[hybrid DFT (HSE06)] Li2PbO3 [C2/c, No. 15]: formation energy = -1.42 eV/atom
[r2SCAN+rVV10] NbSCl [P63mc, No. 186]: density = 4.57 g/cm³, energy above competing phases = 57 meV/atom, cohesive energy = 5.15 eV/atom
[DFT (r2SCAN)] LiTlI [P4/nmm, No. 129]: theoretical band gap = 0.00 eV
[DFT (r2SCAN)] LiIr3 [P63/mmc, No. 194]: volume = 13.5 Å³/atom; vs expt.: LiIr3 (Imm2): volume 13.57 Å³/atom (diffraction)
[DFT-PBE] Li8OF3 [R-3m], wavelength: 633, thickness: 10: least plasma energy over polarisations = 1.43 eV, width of the clear window above the lowest plasmon = 6.66 eV, reflectance at 633 nm = 65 %, plasmonic quality −ε1/ε2 at 633 nm = 6.75, lightness L* = 84, redness a* = 0.00
[DFT-PBEsol] Zr4C3Se [R-3m, No. 166]: net magnetic moment = 0.00 μB/atom
[DFT (r2SCAN)] Al3B4N [P3m1, No. 156]: density = 2.95 g/cm³, energy above competing phases = 132 meV/atom, cohesive energy = 5.36 eV/atom, states at Fermi level = 0.10 per eV per atom
[DFT (r2SCAN)] inverse spinel Zn2SnO4 [Imma, No. 74]: holes' distance to the next band at their edge = 0.31 eV, electrons' least distance to the next band, among the states near their edge = 3.32 eV, holes' least distance to the next band, among the states near their edge = 0.23 eV
[hybrid DFT (HSE06)] ZnUO4 [Imma, No. 74]: theoretical band gap = 3.66 eV
[DFT (r2SCAN)] ZrWRe2 [Fm-3m]: volume = 16.4 Å³/atom
[hybrid DFT (HSE06)] LaBiOS2 [P21/m]: theoretical band gap = 1.25 eV; vs expt.: LaBiOS2 (P4/nmm): optical gap 1.0 eV (from a Tauc plot that assumes a direct transition, at an unstated temperature, by diffuse reflectance, on a powder)
[DFT (r2SCAN)] YNiB2 [Pnma, No. 62]: formation energy = -0.49 eV/atom
[DFT (r2SCAN)] BiPO4 [Cm, No. 8]: net magnetic moment = 0.00 μB/atom
[r2SCAN+rVV10] Cs4MgP2 [R-3m, No. 166]: volume = 44.9 Å³/atom
[DFT (r2SCAN)] beta-NbH: density = 7.51 g/cm³, states at Fermi level = 0.25 per eV per atom; vs expt.: NbH (phase not stated): density 7.6 g/cm³
[DFT (r2SCAN)] Ruddlesden-Popper Ba2ZrO4 [I4/mmm, No. 139]: formation energy = -3.38 eV/atom